At the GW (G0W0@HSE06) level, Ag2 Hf1 O6 S1 [Fm-3m, #225] shows a calculated band gap of 3.86 eV.
According to B3LYP, Cu3 Na3 S6 Sb2 Se2 [P1, #1] has a calculated band gap of 1.66 eV.
At the r2SCAN level, Cu5NiAl6 [Cmmm] shows a calculated band gap of 0.00 eV.
At the PBEsol level, Cr1 Ge1 V6 [Pm-3, #200] (at a pressure of 6 GPa) shows a calculated band gap of 0.00 eV.
At the OFR2 level, Ni3Fe [I4/mmm] (on the lattice of Ni3Sn) shows a calculated band gap of 0.00 eV.
At the HISS level, Co4 Hf3 V1 [P4/mmm, #123] (under biaxial strain of +1% in the (001) plane) shows a calculated band gap of 0.00 eV.
At the WC level, N4 U1 W1 [P4/mmm, #123] (under biaxial strain of +1% in the (001) plane) shows a calculated band gap of 0.00 eV.
According to r2SCAN, Au1 Mo2 [I4/mmm, #139] (constrained to the Ta2Au lattice) has a calculated band gap of 0.00 eV.
According to HSE06@PBE, B3 Ga1 N4 [Imm2, #44] has a calculated band gap of 2.95 eV.
At the HSE06 level, stannite copper zinc germanium selenide (+2% biaxial strain parallel to (100), zero out-of-plane strain) shows a calculated band gap of 0.75 eV. In the lab, unstrained Cu2ZnGeSe4 (phase not stated) shows a band gap of 1.57 eV (300 K, direct, average or recommended value).
According to HSE06, Al1 Mg3 Pt4 [I4/mmm, #139] has a calculated band gap of 0.00 eV.
According to HSE06, K3 Mg1 O12 Sb3 Zn2 [C2, #5] has a calculated band gap of 3.98 eV.
At the TPSS level, indium bismuthide (InBi) [P-6m2, #187] shows a calculated band gap of 0.00 eV.
According to vdW-DF2, zinc cyanamide (ZnCN2) [R-3m, #166] (+2% strain applied along the [1-100] axis) has a calculated band gap of 1.87 eV. When unstrained ZnCN2 (I-42d) is measured, the band gap is 4.32 eV (indirect gap).
At the rev-vdW-DF2 level, Sr10N4SeS3 [P1] shows a calculated band gap of 0.74 eV.
At the HSE06 level, Cd2 Hg2 S1 Se3 [P3m1, #156] shows a calculated band gap of 0.66 eV.
At the r²SCAN0 level, Cd6 Se5 Te3 Zn2 [P3m1, #156] shows a calculated band gap of 1.80 eV.
At the r2SCAN level, Ti4AsSb2Bi [P2/m] (on the lattice of Sc4AsSb2Bi) shows a calculated band gap of 0.00 eV.
According to M05-2X, TiHf2S5Se [Cm] has a calculated band gap of 3.55 eV.
According to PBEsol+SOC, Cr1 Pt7 [Fm-3m, #225] has a calculated band gap of 0.00 eV.
According to HSE06, Hf3 Se1 Te2 [R32, #155] has a calculated band gap of 0.00 eV.
At the r²SCAN-L level, B2PAs [R3m] (+1.2% biaxial strain in the (10-10) plane) shows a calculated band gap of 1.11 eV.
At the HSE06+D3(BJ) level, NbW3Se5Te3 [P3m1] shows a calculated band gap of 0.00 eV.
According to LDA, As3 N1 Sc4 [Pm-3m, #221] has a calculated band gap of 0.00 eV.